Simulation summary

Calculations on tantalum monochloride (P63) (no spin) with r2SCAN+rVV10 yield a theoretical density of 6.77 g cm⁻³, an E_coh of 5.35 eV/atom and a total DOS at the Fermi energy of 0.749 per eV per atom. Calculations on MoV2O8 (Pmmn) with r2SCAN+rVV10 yield a formation enthalpy of -2.32 eV/atom. Calculations on Ta3Ti4N7 (R3) with r²SCAN yield an atomic volume of 10.0 A^3/atom. Calculations on Ni2Sc5Y (P21/m) with GGA-PBE yield a total magnetic moment per atom of 0.00 μ_B/atom. With HSE, we obtain for cesium tin fluoride (R3m) a theoretical E_gap of 4.26 eV. With r2SCAN+D4, we obtain for P2Te3 (Cm) an atomic volume of 30.4 A^3/atom. With GGA-PBE, we obtain for Nb2PuSi2Sb2 (I4/mmm) an atomic volume of 20.2 A^3/atom. With r²SCAN, we obtain for LiLaTi2O6 (Pmmm) a theoretical E_gap of 2.17 eV. Calculations on Ru3Y3Si2 (Cmcm) with the learned potential PET-MAD, at its own relaxed structure and not DFT's yield a volume per atom (ML potential) of 19.14 A^3/atom, a formation energy calculated with a machine-learned force field (MLFF) of -0.659 eV/atom and an energy above competing phases from a machine-learned potential of 92 meV per atom. Calculations on Ti3K5O8 (P-1) with r2SCAN+rVV10 yield an atomic volume of 18.2 A^3/atom. Calculations on Cr2Ni2O7 (P-31m) with r2SCAN+rVV10 yield a maximum local moment m_max of 1.47 μB, a saturation magnetic polarisation Js of 0.00 T and a Fermi-level spin polarization magnitude of 0.0 %. Calculations on FeNaF6 (R-3) with r2SCAN+U (remark: the magnetic order is undecided) yield a total magnetic moment per atom of 0.38 μ_B/atom. Calculations on KNiPS4 (P42/mnm) with r2SCAN+rVV10 yield an atomic volume of 25.6 A^3/atom. With r²SCAN, we obtain for PaAuSi (P-6m2) an atomic volume of 20.4 A^3/atom. Calculations on BiLi (P4/mmm) with r2SCAN+D4 yield a formation enthalpy of -0.40 eV/atom. Calculations on CoBC2N2 (P-4m2) with a learned potential, which relaxed it where DFT didn't yield a volume from machine-learning force field relaxation without DFT refinement of 7.85 A^3/atom, a MLIP formation energy of the MLIP-relaxed structure of 0.037 eV/atom and a ML-predicted energy above hull at the ML-relaxed geometry of 488 meV per atom. Calculations on lead bismuth oxyiodide (Cmcm) with r2SCAN+rVV10 yield a modulus of rigidity of 27 GPa and a modulus of elasticity in tension of 68 GPa. With rev-vdW-DF2, we obtain for (CH5N)(S6)2 (P1) a theoretical density of 2.01 g cm⁻³ and a formation energy with respect to competing phases of 88 meV per atom. With r2SCAN+rVV10, we obtain for NO2Br (Pnma) an atomic volume of 18.1 A^3/atom. Calculations on VAgK2Cl6 (C2/m) with r2SCAN+rVV10 (remark: the magnetic order is undecided) yield a maximum local moment m_max of 1.74 μB, a saturation magnetic polarisation Js of 0.09 T and an energy by which FM order is favored over the best competing order of 0.0 meV per magnetic atom. Calculations on CoSeI (Pmmn) with r2SCAN+rVV10 (remark: the magnetic order is undecided) yield a maximum local moment m_max of 0.22 μB, a saturation magnetic polarisation Js of 0.01 T, a Fermi-level spin polarization magnitude of 30 % and an energy by which FM order is favored over the best competing order of 1 meV per magnetic atom. Calculations on Li5Ti3O8 (F222) with r2SCAN+U yield a theoretical density of 3.56 g cm⁻³. Calculations on CoMnCrO4 (Imma) with r2SCAN+U yield a maximum local moment m_max of 3.42 μB, a saturation magnetic polarisation Js of 0.63 T and an energy by which FM order is favored over the best competing order of -54 meV per magnetic atom. With r2SCAN+U+rVV10, we obtain for MoMnCl5 (C2221) a formation enthalpy of -1.36 eV/atom. Calculations on TaTi2O6 (C2/m) with r2SCAN+U yield a formation enthalpy of -3.21 eV/atom. With r2SCAN+rVV10, we obtain for PtMgS2 (C2/m) a theoretical E_gap of 0.94 eV. Calculations on V2ThBaO8 (I-4m2) with DD-r2SCANH with spin-orbit coupling yield a theoretical E_gap of 5.54 eV. Calculations on Pb3Ca (Pm-3m) with r²SCAN yield an atomic volume of 29.7 A^3/atom. As measured, Pb3Ca (Pm-3m) has a volume of 29.25 Å³/atom (diffraction). Calculations on layered antiperovskite Na4OI2 with HSE yield a formation enthalpy of -1.35 eV/atom. With HSE, we obtain for lithium tetracyanoborate (P-43m) a theoretical E_gap of 8.03 eV. With DD-r2SCANH with spin-orbit coupling, we obtain for WLi3NaO5 (P-1) an excess of the smallest direct bandgap over the fundamental bandgap at the DD-r2SCANH level of 0.04 eV. Calculations on Ca2MgSi2O7 (P21/c) with G0W0 from r2SCAN yield a theoretical Eg,dir − Eg (G0W0, no excitonic effects) of 0.00 eV.